How well do first-principles methods describe TcO3F (P21/c)?

### Volume
| source | value | notes |
|---|---|---|
| measured | 13.40 Å³/atom | 158 K, diffraction |
| r2SCAN+rVV10 | 13 Å³/atom | calculated |